{"compound": "Mn3Al5", "space_group": "I4/mmm", "method": "r2SCAN", "net spin moment [Bohr magnetons per atom]": 0.35}
{"compound": "CdSiS3", "space_group": "Pc", "method": "r2SCAN", "formation energy from the elements [eV per atom]": -0.72}
{"compound": "NbNi4As2(2 1 0) slab", "space_group": "P42/mnm", "system": "no spin", "method": "r2SCAN", "E_vac − E_F [eV]": 4.25}
{"compound": "Zr2Co2In", "space_group": "P4/mbm", "system": "(110) surface", "method": "r2SCAN", "E_vac − E_F [eV]": 4.03}
{"compound": "Ge2Se3", "space_group": "P21/c", "method": "HSE06", "theoretical E_g (direct) [eV]": 1.31, "theoretical electronic band gap E_g with SOC included [eV]": 1.15, "measured": "Ge2Se3 (amorphous): optical gap = 1.8 eV"}
{"compound": "ye'elimite (Ca4Al6O12(SO4))", "space_group": "I-43m", "method": "HSE06", "theoretical band gap [eV]": 6.47}
{"compound": "Sr4V4O11", "space_group": "C2/c", "method": "HSE06", "net spin moment [Bohr magnetons per atom]": 0.00}
{"compound": "double perovskite Ca3WO6", "method": "r²SCAN+U", "cell volume per atom [Å3/atom]": 12.8, "measured": "volume = 12.91 Å³/atom (diffraction)"}
{"compound": "Nb3Co4B7", "space_group": "Cmcm", "method": "r²SCAN+rVV10", "remark": "the magnetic order is undecided", "net spin moment [Bohr magnetons per atom]": 0.09}
{"compound": "Ba2HOI", "space_group": "P3m1", "method": "derived from diffusion Monte Carlo on cohesion (with LDA's fixed nodes) and from the RPA on formation and cohesion (on r²SCAN's orbitals)", "RPA underbinding in the cohesive energy [eV per atom]": 0.15}
{"compound": "KBi5S8", "space_group": "C2/m", "method": "HSE06", "Young's modulus E from the HSE06 hybrid functional [GPa]": 26, "G-modulus [GPa]": 10, "bulk modulus [GPa]": 29, "minimum shear modulus [GPa]": 2.4, "minimum of the anisotropic Poisson's ratio": -0.405}
{"compound": "Fe13Co2(3 1 -1) slab", "space_group": "C2/m", "method": "r2SCAN", "surface energy [J/m^2]": 2.63}
{"compound": "LiMn3S6", "space_group": "P-3m1", "method": "r²SCAN+DMFT at 600 K with a fixed double counting, paramagnetic", "gap in the paramagnetic DMFT spectral function [eV]": 0.0, "max. local √⟨m_z²⟩ (DMFT) [μB]": 3.10, "local magnetic moment at long times in dynamical mean-field theory [μB]": 2.81}
{"compound": "Ba2P7I", "space_group": "P21/m", "method": "diffusion Monte Carlo on cohesion (with LDA's fixed nodes)", "DMC cohesive energy [eV per atom]": 3.69}
{"compound": "Al(SeH)Se", "space_group": "Pca21", "method": "HSE06", "theoretical E_g (direct) [eV]": 3.54}
{"compound": "CaV2O6", "space_group": "C2/m", "method": "r2SCAN", "formation energy from the elements [eV per atom]": -2.82, "measured": "formation enthalpy = -2329.3 kJ/mol (single crystal, 298 K)"}
{"compound": "FePd12Sn3(1 1 4) slab", "space_group": "P4/mmm", "method": "r2SCAN", "E_vac − E_F [eV]": 4.75}
{"compound": "Ba4Ir2O9", "space_group": "P321", "method": "r2SCAN", "B_0 [GPa]": 87}
{"compound": "CsVOF3", "space_group": "Pbam", "method": "r2SCAN", "theoretical band gap [eV]": 1.93}
{"compound": "nickelskutterudite (NiAs3)", "space_group": "Im-3", "system": "(310) surface, no spin", "method": "r2SCAN", "E_vac − E_F [eV]": 4.91}
{"compound": "Ti4ZnBi2", "space_group": "I4/mcm", "method": "r2SCAN", "cell volume per atom [Å3/atom]": 20.2}
{"compound": "YIn2Sn", "space_group": "P4/mmm", "method": "r²SCAN+rVV10", "B_0 [GPa]": 65}
{"compound": "tetragonal Na3PS4(1 0 1) slab", "space_group": "P-421c", "system": "another cut", "method": "r2SCAN", "remark": "may be polar", "surface energy [J/m^2]": 0.60}
{"compound": "CrZrN2", "space_group": "Pnma", "method": "r2SCAN", "net spin moment [Bohr magnetons per atom]": 0.00}
{"compound": "HfMnP", "space_group": "Pnma", "method": "r2SCAN", "cell volume per atom [Å3/atom]": 14.3}
{"compound": "SiTe2", "space_group": "P21/c", "method": "r²SCAN+rVV10", "B_0 [GPa]": 15}
{"compound": "švenekite (CaH4As2O8)", "system": "(0 1 0) facet", "method": "r2SCAN", "remark": "may be polar", "surface energy [J/m^2]": 0.44}
{"compound": "MgGe(BO3)2", "space_group": "R-3", "method": "r2SCAN", "mass density [g/cc]": 4.10, "signed distance to the hull of all other phases (positive above) [meV per atom]": -3, "atomization energy per atom [eV per atom]": 5.98}
{"compound": "BaRh2Ge2", "space_group": "I4/mmm", "method": "r2SCAN", "theoretical band gap [eV]": 0.00}
{"compound": "ErIrIn(10-11) slab", "space_group": "P-62m", "method": "r2SCAN", "surface energy [J/m^2]": 1.34}
{"compound": "Ba2InGaO5", "space_group": "Imma", "method": "HSE06", "theoretical E_g (direct) [eV]": 2.91}
{"compound": "C6H5N3", "space_group": "P21/m", "method": "r2SCAN", "net spin moment [Bohr magnetons per atom]": 0.00}